[r²SCAN] rock-salt AlN: bulk modulus = 278 GPa [experimental value: bulk modulus = 295 GPa (powder, diamond anvil cell equation of state)]
[PET-MAD-S 1.6 (machine-learned potential)] ordered Sn0.375Si0.125Ge0.5 in P-43m: bulk modulus = 55 GPa
[MACE-MPA-0 (machine-learned potential)] GaAlAu in F-43m: bulk modulus = 87 GPa
[PET-OMat-S (machine-learned potential)] Co3Ir2Si10 in R-3m: bulk modulus = 150 GPa
[LDA] Hf3ZrN4 in Pm-3m: bulk modulus = 302 GPa
[SevenNet-l3i5 (machine-learned potential)] MnFeCo3Ni3 in P4mm: bulk modulus = 131 GPa
[GGA-PBE] chalcopyrite ZnSiP2: bulk modulus = 84 GPa [experimental value: bulk modulus = 97.5 GPa (powder)]
[GGA-PBEsol] L12 Ni3Fe in Pm-3m: bulk modulus = 222 GPa